DFT results

We ran PET-OMat-S (machine-learned potential) on W5Mo7 (P2/m) (+2% biaxial strain in the (001) plane) and found that its E_strain is 17.39 meV atom⁻¹ and its mean in-plane stress (negative in compression) is 8.567 GPa.
When Pd10MoV (C2/m, no. 12) is calculated with BEEF-vdW, the formation energy per atom is -0.12 eV per atom.
When CoIrSr2Si2 (P-4m2, no. 115) is calculated with DFT-PBEsol, the C33 is 29.19 GPa, the C44 is 25.15 GPa, the Hill-averaged Poisson ratio is 0.180, the polycrystalline P-wave velocity is 3.780 km s⁻¹, the shear sound speed (polycrystalline) is 2.362 km s⁻¹ and the Debye temperature (elastic) is 273.4 K.
When Mn2LaGeSi (I4mm, no. 107) (ferromagnetic order) is calculated with mBEEF (remark: doubtful: it includes the strain energy of another functional's geometry), the formation energy per atom is -0.41 eV per atom.
When Al4InNSb4 (I-4, no. 82) (P = 1 GPa) is calculated with BLYP+D3, the computed direct band gap is 0.508 eV.
We ran SevenNet-l3i5 (machine-learned potential) on Sn3PtS6Se2 (C2, no. 5) and found that its softest optical mode frequency at q = 0 (negative if unstable) is 55.84 cm-1.
When In3Co3Pd4Ni2 (P3m1, no. 156) is calculated with DFT-r2SCAN, the formation energy per atom is -0.13 eV per atom.
We ran DFT-HSE06 on Sb2Te3 (R-3c) (+2% uniaxial strain along [1-100]) and found that its volume per atom is 36.6 A^3/atom. Experiment gives unstrained Sb2Te3 (R-3m) a volume of 31.24 Å³/atom (diffraction).